Computed values

YbNiIn5 (P4/mmm); DFT (r2SCAN); formation energy from the elements -0.39 eV/atom
C10H8Br2F2N2Pd (P-1), at 1 GPa; r²SCAN+rVV10; computed lowest direct bandgap 2.506 eV
PtIr₂Ge₄ (R-3m); hybrid DFT (HSE06); computed VBM–CBM gap 0.00 eV
In4GaP4Sb (Imm2); GAM; volume per atom 27.2 Å^3/atom
GeS (Imma); r²SCAN+D3(BJ); volume per atom 26.0 Å^3/atom [experiment: GeS (Pnma): volume 20.48 Å³/atom (diffraction)]
LiAgAl2Se4 (I-42m); HSE03; electron effective mass m* 0.22 m₀
Mg₂Zn₃SeSTe₃ (C222₁); hybrid DFT (HSE06); computed VBM–CBM gap 2.54 eV
LiAgAlInS4 (I-4); hybrid DFT (HSE06); computed lowest direct bandgap 3.080 eV; harmonic mean of the directional hole effective masses 1.481 m₀
ZnAs2Te (R3m), +0.5% biaxial strain in the (0001) plane; HSE06+D3; computed VBM–CBM gap 0.90 eV
Ta₃Cr₂Mo₄ (P-3m1), +1.5% uniaxial strain along [1-100]; DFT-PBEsol; D(E) averaged from about 0.2 eV below to about 0.2 eV above E_F 0.583 states/eV per atom; E_strained − E_unstrained 2.324 meV per atom; uniaxial stress σ (positive in tension) 3.255 GPa
LaRuPbSi (P2₁/m), +1% uniaxial strain along [010]; PET-OMat-S (machine-learned potential); E_strained − E_unstrained 0.803 meV per atom; uniaxial stress σ (positive in tension) 1.096 GPa
ZrSnPt₂Se₈ (P1); r²SCAN+rVV10; electron effective mass m* 0.69 m₀